{"compound": "cubic AuNi7", "space_group": "Fm-3m", "system": "in the CuNi7 lattice", "method": "r2SCAN meta-GGA", "density of states within about 0.2 eV of the Fermi level [states/eV per atom]": 1.277, "spin polarisation near the Fermi level [%]": -80.36, "shear modulus (Hill average) [GPa]": 112.8, "Young's modulus (Hill average) [GPa]": 300.6, "elastic constant C11 [GPa]": 394.6, "elastic constant C12 [GPa]": 252.2}
{"compound": "YSc2N3", "space_group": "I4/mmm", "system": "+0.8% biaxial strain in the (001) plane", "method": "PET-OMat-S (machine-learned potential)", "energy relative to the unstrained cell [meV/atom]": 1.849, "mean in-plane stress, positive in tension [GPa]": 2.873}
{"compound": "wurtzite cadmium telluride", "system": "+3% biaxial strain parallel to (0001)", "method": "revPBE", "volume [Å³/atom]": 39, "measured": "unstrained CdTe (F-43m): volume 34.01 Å³/atom (diffraction)"}
{"compound": "monoclinic Y2GeSiO7", "space_group": "Cm", "system": "-1% strain applied along the [001] axis", "method": "DFT (PBE)", "volume [Å³/atom]": 14}
{"compound": "PtSe2", "system": "sheet, -0.75% biaxial strain in its plane", "method": "PBEsol+SOC", "energy relative to the unstrained cell [meV/atom]": 1.542, "mean in-plane stress, positive in tension [N/m]": -0.755}
{"compound": "tetragonal ordered W0.5Mo0.5O3", "space_group": "P4/n", "system": "+1.5% biaxial strain in (001), no Poisson relaxation", "method": "SevenNet-l3i5 (machine-learned potential)", "energy relative to the unstrained cell [meV/atom]": 3.290, "mean in-plane stress, positive in tension [GPa]": 3.674}
{"compound": "Pd3In2AlI2", "space_group": "I-4m2", "method": "PBE+D3(BJ)", "formation energy [eV/atom]": -0.5}
{"compound": "rhombohedral AlGa2In2Sb5", "space_group": "R3m", "system": "+0.75% biaxial strain parallel to (0001)", "method": "MACE-MPA-0+D3(BJ) (machine-learned potential)", "lowest optical phonon at the zone centre (negative if imaginary) [cm⁻¹]": 27.56}
{"compound": "hexagonal NbLiS2", "space_group": "P-6m2", "method": "DFT (PBE)", "remark": "doubtful: it includes the strain energy of another functional's geometry", "energy relative to the P63/mmc order [meV/atom]": 287.4}
{"compound": "monoclinic In3AlSc2N6", "space_group": "C2/m", "method": "TASK", "computed band gap [eV]": 3.0}
{"compound": "monoclinic Al2GaInAsP2Sb", "space_group": "Pm", "system": "strained +2.25% in shear between [001] and [010]", "method": "HSE06@PBE", "computed band gap [eV]": 0.9}
{"compound": "trigonal Zn3S2Se", "space_group": "P3m1", "system": "+1.2% biaxial strain parallel to (0001)", "method": "DFT (PBEsol)", "computed smallest direct gap [eV]": 1.378}
{"compound": "W4S3Se5", "space_group": "P3m1", "method": "HSE06@PBE", "computed band gap [eV]": 1.2}
{"compound": "trigonal PtVSe4", "space_group": "P-3m1", "method": "r2SCAN+rVV10", "net magnetic moment [μB/atom]": 0.2}
{"compound": "Sc2InAlO6", "space_group": "P-6m2", "method": "r2SCAN meta-GGA", "hole mass (harmonic mean over directions) [m_e]": 1.417}
{"compound": "hexagonal gold monochloride", "space_group": "P63/mmc", "method": "SCAN", "remark": "doubtful: it relaxed to a cell whose proportions differ from the given one's by over 8%", "volume [Å³/atom]": 26}